Computed values

crystal; space group; system; functional; remark; result; measured
BaZrAs2; P63/mmc, hexagonal; -1% (10-10) biaxial strain; HSE06 hybrid DFT; -; electronic DOS in a window of about ±0.2 eV centered on the Fermi energy 0.098 states/eV per atom; -
Fr3Bi; P63/mmc, hexagonal; -; r2SCAN meta-GGA; -; electronic DOS in a window of about ±0.2 eV centered on the Fermi energy 0.573 states/eV per atom; -
PbS; Cmcm, orthorhombic; -; rev-vdW-DF2; doubtful; extinction coefficient κ (λ = 589 nm) 1.204; -
Sr2RuZnO6; I4/m, tetragonal; -; PBEsol+DMFT; -; "largest paramagnetic-state d-shell local moment at long times 1.444 Bohr magnetons; maximum equal-time d-shell moment 2.111 Bohr magnetons; mass enhancement m*/m 2.261"; -
C4H4O2; P-1; at 2 GPa; HSE06+D3; without LO-TO splitting; highest Γ-point phonon frequency 3160 1/cm; -
Al5Ga3P4As4; P1; -; GGA-PBEsol; -; volume 17.3 Å3/atom; -
Hf5SSe5Te4; P3m1; -; rev-vdW-DF2; -; formation enthalpy -1.16 eV atom⁻¹; -
Cu6MgGe; Amm2; -; GGA-PBEsol; -; volume 12.4 Å3/atom; -
NaInGa4Se8; P-42m, tetragonal; -; r2SCAN meta-GGA; -; reciprocal of the direction-averaged inverse hole effective mass 1.050 mₑ; -
C14H22Cl2Cu2N4O2; P-1, triclinic; 2 GPa; PET-OMat-S+D3(BJ) (machine-learned potential); -; volume 8.5 Å3/atom; C14H22Cl2Cu2N4O2 (P-1) at ambient pressure: volume = 9.98 Å³/atom (293 K, diffraction)
LaYScAlO6; R3, rhombohedral; -1.5% uniaxial strain parallel to [11-20]; GW (G₀W₀@PBE); -; calculated VBM–CBM gap 6.37 eV; -
Co5Al4Sn; P4/mmm, tetragonal; -; PBEsol+DMFT; -; "largest paramagnetic-state d-shell local moment at long times 0.227 Bohr magnetons; maximum equal-time d-shell moment 1.332 Bohr magnetons; mass enhancement m*/m 1.444"; -
ScHf2TiC4; P2/m, monoclinic; -; r2SCAN meta-GGA; -; mean distance d_avg of the 6 nearest atoms from the Ti site 2.253 Å; -
Y2CoPdC; P4/mmm, tetragonal; -1% (001) biaxial strain; HSE06 hybrid DFT; -; electronic DOS in a window of about ±0.2 eV centered on the Fermi energy 0.338 states/eV per atom; -
CePd2Al3In5; Cm, monoclinic; +3% (100) biaxial strain, out-of-plane dimension fixed; PET-OMat-S (machine-learned potential); -; "strain energy per atom 17.30 meV per atom; ⟨σ∥⟩ (tension positive) 3.980 GPa"; -
In2Se3S2; Cm, monoclinic; -; HSE06+D3(BJ); -; calculated VBM–CBM gap 1.40 eV; -
Hg2Be3Se5; R3m, rhombohedral; -; SevenNet-0 (machine-learned potential); -; formation enthalpy -0.45 eV atom⁻¹; -
LaAg2Pb2; I4/mmm; -; PBEsol+D3; -; electronic DOS in a window of about ±0.2 eV centered on the Fermi energy 0.290 states/eV per atom; -
MgSc2SiSe6; R-3, rhombohedral; -; OFR2; -; reciprocal of the direction-averaged inverse hole effective mass 0.234 mₑ; -
KLiZn3O4; Cm, monoclinic; -; GGA-PBEsol; -; formation enthalpy -1.56 eV atom⁻¹; -
K2ZrTiO6; Cm, monoclinic; -0.8% uniaxial strain parallel to [100]; HSE06 hybrid DFT; -; volume 13.3 Å3/atom; -
ZnHfO3; R-3; -; GGA-PBEsol; -; calculated smallest direct gap 4.197 eV; -
C4H12Br4CuN2; C2/c, monoclinic; 6 GPa; DFT-LDA; -; volume 9.3 Å3/atom; -
BNH2; P43212, tetragonal; 1.5 GPa; HSE06+D3(BJ); -; calculated VBM–CBM gap 6.08 eV; -
BaHfN2; P4/nmm, tetragonal; -; HSE06 hybrid DFT; -; calculated smallest direct gap 2.329 eV; smallest direct gap = 2.18 eV (298 K, diffuse reflectance)
InB2N2P; P3m1, trigonal; -; r2SCAN meta-GGA; -; electronic DOS in a window of about ±0.4 eV centered on the Fermi energy 0.040 states/eV per atom; -
LiRa2ReO6; Fm-3m; -; HSE06+BSE; -; "binding energy Eb of the lowest-energy direct exciton 1.311 eV; energy of the first bright exciton 2.539 eV"; -
Cu3TeSe3Br; R3m, rhombohedral; -; HSE06 hybrid DFT; -; calculated smallest direct gap 1.599 eV; -
TiFeCoIn; F-43m; -; DFT-LDA; -; "electronic DOS in a window of about ±0.2 eV centered on the Fermi energy 0.296 states/eV per atom; average Fermi velocity 2.269 10⁵ m/s"; -
CsRbAgAs; P21/m; -; HSE06 hybrid DFT; -; calculated VBM–CBM gap 1.67 eV; -
Sr2AlNbO6; P4/mmm, tetragonal; +2% uniaxial strain parallel to [001]; SevenNet-l3i5+D3(BJ) (machine-learned potential); -; volume 12.4 Å3/atom; -
TaNiPt; C2/m; +1% biaxial strain in the (001) plane; r2SCAN meta-GGA; -; volume 14.9 Å3/atom; -